Simulation summary

Q: What does PET-OMat, Reuss's bound at 300 K, on a structure that the potential relaxed and DFT didn't give for B2 TiCo (Pm-3m)?
A: The bulk modulus K is 147 GPa.
Measurements on TiCo (Pm-3m) find a bulk modulus of 154 GPa.

Task: estimate the PBE+D3 result for α-Cr<sub>2</sub>O<sub>3</sub>.
Answer: spin magnetic moment μ<sub>S</sub> on the chromium atom 2.19 μB
When it is measured, the ordered moment is 2.8 μB (corundum, for Cr, neutron diffraction).

Q: What does BLYP give for Ba<sub>6</sub>SbB<sub>3</sub>S<sub>12</sub> (P2<sub>1</sub>/c) (remark: it relaxed far from the starting structure)?
A: The theoretical band gap is 2.60 eV.

Task: estimate the optB86b-vdW result for rock salt CaO.
Answer: formation energy from the elements -3.21 eV per atom
Measurements on it find a formation enthalpy of -635.5 kJ/mol, or -3.293 eV/atom (cubic, 293 K).

Task: estimate the r2SCAN+D3 result for La2Ti2O7 (P21).
Answer: volume per atom 12.6 A^3/atom
Experimentally, it has a volume of 12.65 Å³/atom (diffraction).

Q: What does GGA-PBEsol give for CsHoZnTe<sub>3</sub> (Cmcm)?
A: The formation energy from the elements is -1.07 eV per atom.

Task: estimate the GGA-PBE result for Cs<sub>2</sub>HgSe<sub>2</sub> (Pbam).
Answer: formation energy from the elements -0.90 eV per atom

Task: estimate the GGA-PBE result for α-As.
Answer: bulk modulus K 39 GPa
In the lab, it shows a bulk modulus of 41.2 GPa (single crystal, single-crystal X-ray diffraction in helium at room temperature).

Q: What does PBE0 give for Tl<sub>2</sub>SnS<sub>3</sub> (C2/m)?
A: The lattice constant a is 24.077 Å, the unit-cell edge length b is 3.863 Å, the length of lattice vector c is 7.504 Å and the lattice angle β is 90.21 deg.

Task: estimate the r2SCAN0 result for Hg<sub>3</sub>AsS<sub>4</sub>Br (P6<sub>3</sub>mc).
Answer: lattice constant a 7.463 Å and length of lattice vector c 9.662 Å
In the lab, it shows a = 7.437, c = 9.347 Å (single crystal, 293 K, single-crystal X-ray diffraction).

Q: What does r2SCAN+rVV10 give for C14 TiCr<sub>2</sub> (P6<sub>3</sub>/mmc)?
A: The spin magnetic moment μ<sub>S</sub> on the titanium atom is 0.00 μB and the spin magnetic moment μ<sub>S</sub> on the chromium atom is 0.00 μB.

Task: estimate the HSE06+D3 result for CaCuP2O7 (P21/c).
Answer: static ε<sub>r</sub> 7.5
As measured, it has a static permittivity of 9.8 (monoclinic, ceramic, LCR meter).

Q: What does HSEsol give for MnBr<sub>2</sub> (P-3m1)?
A: The spin magnetic moment μ<sub>S</sub> on the manganese atom is 4.53 μB.
In experiments on MnBr2 (P-3m1), the ordered moment is 5 μB (trigonal, for Mn, 1.35 K).

Q: What does AM05 give for Ti<sub>2</sub>SnC MAX phase (P6<sub>3</sub>/mmc)?
A: The lattice constant a is 3.134 Å and the length of lattice vector c is 13.635 Å.
As measured, Ti2SnC (P63/mmc) has a = 3.163, c = 13.679 Å (211 MAX phase).

Task: estimate the vdW-DF3-opt2 result for K2EuSiSe5 (P21/c) (remark: in its own antiferromagnetic order).
Answer: net spin moment 0.00 Bohr magnetons per atom

Task: estimate the DFT-LDA result for chalcopyrite LiInTe<sub>2</sub>.
Answer: volume per atom 31.1 A^3/atom

Q: What does GGA-PBE give for LiCrGe2O6 (P21/c) (remark: in its own antiferromagnetic order)?
A: The net spin moment is 0.00 Bohr magnetons per atom.

Task: estimate the BEEF-vdW result for CsYTe<sub>3</sub>O<sub>8</sub> (R-3).
Answer: formation energy from the elements -1.72 eV per atom

Q: What does r2SCANh give for C15 HfCo<sub>2</sub>?
A: The net spin moment is 0.70 Bohr magnetons per atom.

Task: estimate the PBE0 result for chalcopyrite AgAlS<sub>2</sub>.
Answer: lattice constant a 5.740 Å and length of lattice vector c 10.378 Å
As measured, AgAlS2 (I-42d) has a = 5.695, c = 10.26 Å.

Q: What does optB86b-vdW give for cementite (Fe<sub>3</sub>C)?
A: The lattice constant a is 4.989 Å, the unit-cell edge length b is 6.680 Å and the length of lattice vector c is 4.441 Å.
Experimentally, it has a = 5.09 Å (oP16, on the paper's own axes).

Task: estimate the rVV10 result for A15 Nb<sub>3</sub>Ge.
Answer: lattice constant a 5.199 Å
When it is measured, a = 5.142 Å (A15, unirradiated, as-deposited, partially disordered).

Task: estimate the G₀W₀@r2SCAN, plus r2SCAN's shift by spin-orbit coupling result for claudetite (As<sub>2</sub>O<sub>3</sub>) (geometry optimized at the r²SCAN+rVV10 level).
Answer: theoretical minimum direct band gap 6.15 eV
Experimentally, it has a band gap of 4.0 eV (monoclinic).

Task: estimate the rVV10 result for monoclinic WO<sub>3</sub> (P2<sub>1</sub>/c) (remark: it relaxed far from the starting structure).
Answer: volume per atom 13.5 A^3/atom
As measured, it has a volume of 13.24 Å³/atom (diffraction).

Q: What does BLYP give for full-Heusler Ru<sub>2</sub>TiSn?
A: The formation energy from the elements is -0.44 eV per atom.

Q: What does HISS give for SbSeI (Pnma) (on the r2SCAN+rVV10 structure)?
A: The theoretical minimum direct band gap is 2.30 eV.

Task: estimate the PBE+D3 result for PrFe<sub>4</sub>P<sub>12</sub> (Im-3) (remark: 4f moments left out).
Answer: spin magnetic moment μ<sub>S</sub> on the iron atom 0.00 μB

Q: What does r2SCAN+D3 give for scheelite-type CaMoO<sub>4</sub>?
A: The maximum phonon frequency at Γ with the non-analytical term correction is 921 cm^-1.

Q: What does HSE06 hybrid DFT give for alpha-KHF<sub>2</sub>?
A: The formation energy from the elements is -2.35 eV per atom.
Experimentally, it has a formation enthalpy of -221.72 kcal/mol (α, 298 K).

Task: estimate the B3LYP result for Li<sub>2</sub>ZnGe (F-43m) (r2SCAN-optimized structure).
Answer: theoretical minimum direct band gap 1.39 eV

Q: What does r2SCAN meta-GGA give for B2 YRh?
A: The lattice constant a is 3.418 Å.
Experimentally, it has a = 3.41 Å (CsCl type, 298 K).

Q: What does r2SCAN-L give for orthorhombic Cu<sub>2</sub>CdGeS<sub>4</sub>?
A: The lattice constant a is 7.723 Å, the unit-cell edge length b is 6.560 Å and the length of lattice vector c is 6.311 Å.
In experiments on it, a = 7.702, b = 6.549, c = 6.293 Å (orthorhombic wurtzite-like, diffraction, on the paper's own axes).